{"compound": "Na4AgAuP2 (sodium silver gold phosphide)", "space_group": "C2/m, no. 12", "method": "HSEsol", "mean atomic volume [Å^3/atom]": 21.1}
{"compound": "Ta3Ru2Ir5Cu10 intermetallic", "space_group": "P4/mmm, no. 123", "method": "GGA-PBE", "mean atomic volume [Å^3/atom]": 13.7}
{"compound": "V2O3F3", "space_group": "P1, no. 1", "method": "r²SCAN+U", "mean atomic volume [Å^3/atom]": 15.8}
{"compound": "wurtz-stannite Li2CdSnS4", "method": "GGA-PBE", "mean atomic volume [Å^3/atom]": 23.4, "lab value": "volume = 22.48 Å³/atom (296 K, diffraction)"}
{"compound": "CaMg2Ni9 intermetallic", "space_group": "R-3m, no. 166", "method": "r2SCAN meta-GGA", "mean atomic volume [Å^3/atom]": 13.1}
{"compound": "Cu2PdCl4", "space_group": "C2/m", "system": "no spin", "method": "HSEsol", "mean atomic volume [Å^3/atom]": 23.0}
{"compound": "Ba2IrZn3As4", "space_group": "C2/m", "method": "GGA-PBE", "mean atomic volume [Å^3/atom]": 22.9}
{"compound": "Pb2PtTeO6", "space_group": "R3", "method": "r²SCAN+rVV10", "mean atomic volume [Å^3/atom]": 13.8}